DFT results

According to DFT (r2SCAN), Hg4SiO4 (I41/a) has a cell volume per atom of 17.8 Å3/atom.

At the DFT (r2SCAN) level, Y2Ni2Ga (Immm, #71) shows a Drude plasma frequency calculated with r2SCAN of 3.95 eV, a r2SCAN resistivity of a square wire of width 8 nm at 300 K of 24.6 uOhm cm, a r2SCAN electron-phonon resistivity at 77 K in the Ziman approximation of 5.41 uOhm cm, a r2SCAN relative temperature coefficient of the electron-phonon resistivity, d(ln ρ)/dT, at 300 K of 0.35 % per K, an electron transport lifetime τtr at 300 K (Drude model, r2SCAN) of 10.2 fs and an electrical resistivity anisotropy ratio (max/min) of 3.56.

At the DFT (r2SCAN) level, Zn5Ga (Cmmm) shows a net spin moment of 0.00 μB/atom.

According to an independent-particle absorption spectrum (r2SCAN, shifted to G0W0's gap), Ra2TiSnO6 (Fm-3m, #225) has a birefringence at 230 nm of 0.000, an optical constant n at 230 nm of 2.81 and a computed absorption onset relative to the band gap of 0.27 eV.

According to PBEsol, Reuss's bound at 300 K, Sc2Os3Al (P63/mmc, #194) has a PBEsol Reuss bulk modulus KR at 300 K of 197 GPa.

At the PBEsol, with HSE06's band energies level, BeICl (P42/nmc, #137) (carriers: holes) shows an acoustic scattering fraction of the p-type resistivity ρac/ρ (nearest 5%) of 0.0 % and a density of states effective mass m*d of holes from HSE06 bands of 3.74 mₑ.

At the r2SCAN, with half a hole level, NH4BF4 (F-43m, #216) (element: B, hole: half) shows a B K-edge energy at the first inflection point in the half-core-hole approximation of 200.10 eV, an E_peak (first peak, B K-edge NEXAFS, HCH) of 202.90 eV, an absorption cross section at the first peak of the B K edge (half core hole) of 13.312 Mb and a highest-intensity B K-edge XAS peak position (HCH) of 202.90 eV.

According to DFT (r2SCAN), phosphoryl nitride (Pna21, #33) has a ΔEf of -1.28 eV atom⁻¹. As measured, PON (alloy, I-42d) has a formation enthalpy of -371.7 kJ/mol, or -1.284 eV/atom (298 K, high-temperature solution calorimetry in sodium molybdate melt).

At the hybrid DFT (HSE06) level, RbK2Bi (Fm-3m, #225) shows a computed band gap of 0.83 eV.

According to PET-MAD, harmonic (on a structure that the potential relaxed and DFT didn't), SrGa2Sn4 (Cm) (element: Sr) has a wavenumber of the lowest-lying q = 0 optical phonon computed with an ML potential (negative for an unstable mode) of 40 cm^-1, a highest Γ-point phonon frequency without LO-TO splitting (machine-learning potential) of 207 cm^-1, a lowest phonon frequency at cell-doubling wavevectors from a machine-learning potential (negative if imaginary) of 25 cm^-1, a MLIP minimum phonon frequency ω_min (negative if imaginary, otherwise 0) of 0 cm^-1, a phonon ω_max (MLIP) of 208 cm^-1 and an average phonon frequency from a machine-learning interatomic potential of 119 cm^-1.

At the DFT-PBEsol level, HfH (P42/mmc) shows an electron-phonon resistivity at 300 K along the direction of highest conductivity of 14.30 uOhm cm, an electrical resistivity anisotropy ratio (max/min) of 2.46, an electron-phonon resistivity at 77 K in the Ziman approximation of 4.59 uOhm cm, a phonon-limited TCR at 300 K of 0.35 % per K, an electron momentum relaxation time at 300 K (Drude model) of 12.7 fs and an unscreened plasma energy ħω_p calculated with the PBEsol functional of 4.04 eV.

At the DFT (r2SCAN) level, Dy2NiAs2 (P63/mmc) shows a charge-current spin polarization Pj (majority spin positive) of 0.0 %.

At the DFT (r2SCAN) level, LuPd2Al (Fm-3m, #225) shows a ΔEf of -0.92 eV atom⁻¹.

At the DFT (r2SCAN) level, CsLuS2 (P-3m1, #164) shows a net spin moment of 0.00 μB/atom.

At the DFT (r2SCAN) level, CaCdO2 (R-3m, #166) shows a largest principal effective mass of holes of 1.679 mₑ and a splitting between the top two valence bands at the VBM of 0.00 eV.

At the DFT-PBEsol level, AcAlSi2 (P-3m1, #164) shows an electron-phonon resistivity at 300 K along the direction of highest conductivity of 18.30 uOhm cm, an electrical resistivity anisotropy ratio (max/min) of 8.51, an electron-phonon resistivity at 77 K in the Ziman approximation of 3.18 uOhm cm, a phonon-limited TCR at 300 K of 0.39 % per K, an electron momentum relaxation time at 300 K (Drude model) of 12.6 fs and an unscreened plasma energy ħω_p calculated with the PBEsol functional of 3.87 eV.